First-principles data

Formula, Symmetry, Case, Theory, Calculated E_gap [eV], measured
HfZrO4, I4_1/a, -, PBEsol, 4.22, -
Zn6WO8, Fm-3m, at a pressure of 4 GPa, LDA, 0.00, -
Ga3PAs2, P3m1, +1.12% shear deformation between [1-100] and [0001], HSE06@PBE, 1.60, -
Mg2ZnO3, P-3m1, "uniaxial [0001] strain of +3%, laterally clamped", PBE, 2.62, -
Al3InN4, Pm-3m, -1% [110] uniaxial strain, LDA, 1.91, -
Sr2SiCO6, R32, "+3% (0001) biaxial strain, out-of-plane dimension fixed", HSE06@PBE, 4.85, -
Zr3Cu4Ge2, P-62m, +1% uniaxial strain along [1-100], PBE, 0.00, -
Mo3Nb2VS12, -, atomically thin sheet, PBEsol, 0.00, -
LiNi2S4, Fd-3m, -, r2SCAN, 0.00, -
SnTiO3, Imma, -, r2SCAN, 0.82, "SnTiO3 (R-3): band gap = 1.82 eV (powder, diffuse reflectance)"
delta1-MoN, -, (0001) plane strained biaxially by +1.5%, r2SCAN, 0.00, "unstrained MoN (hexagonal, ordered, P63mc): band gap = 0 eV (a metal, no gap)"
MgSnO2, Pmm2, -, HSE06@PBE, 2.00, -
BaPbZrNbO6, P4_2/mmc, -, PBEsol, 0.00, -
ZnS, P3m1, -, HSE06@PBE, 3.33, "ZnS (sphalerite, F-43m): band gap = 3.6 eV (at Γ)"
Cu3Au-type PdCu3, -, (001) plane strained biaxially by +1%, WC+SOC, 0.00, "unstrained PdCu3 (Fm-3m): band gap = 0 eV (a metal, no gap)"
MgB2Br8, P-3m1, at a pressure of 4 GPa, HSE06@PBE, 2.63, -
ZrSi7C8, P3m1, -, HSE06@PBE, 1.42, -
tetragonal BaTiO3, -, -, HSE06, 3.30, band gap = 3.2 eV (tetragonal)
In2Ga2S3Se, P3m1, +1.5% biaxial strain in the (0001) plane, r²SCAN+D3(BJ), 0.98, -
CaTiMoO6, P312, -1% [0001] uniaxial strain, PBEsol, 2.63, -
SnO, Pnma, -, HSE06, 2.25, SnO (P4/nmm): band gap = 0.7 eV
FeCoPdNi, Pmmm, +3.6% shear deformation between [001] and [100], PBEsol, 0.00, -
Cd4ZnS3Se2, R3m, -, mBJ, 1.96, -
La2S2Te, I4/mmm, at a pressure of 2 GPa, PBEsol, 0.97, -
InAl5N6, P3m1, -, HSE06@PBE, 2.63, -
alpha-GaN, -, "uniaxial [11-20] strain of +1%, laterally clamped", HSE06@PBE, 2.83, "unstrained GaN (wurtzite, P63mc): band gap = 3.5 eV"
bcc Ba, -, -, optB86b-vdW, 0.00, "band gap = 0 eV (a metal, no gap)"
galena (PbS), -, -, HSE06@PBE, 0.81, "band gap = 0.42 eV (NaCl type, 300 K, direct)"
ZnO, F-43m, "uniaxial [111] strain of +1.6%, laterally clamped", GW (G0W0 from PBE), 1.60, "unstrained ZnO (zinc blende, F-43m): band gap = 3.27 eV"
Mo2SeTe3, Pm, (001) plane strained biaxially by -1%, rev-vdW-DF2, 0.00, -
InGa3P4, R3m, -, GW (G0W0 from PBE), 1.91, -
hexagonal CdTe, -, -, HSE06, 1.40, "CdTe (P63mc): band gap = 1.47 eV (film, UV-Vis absorption)"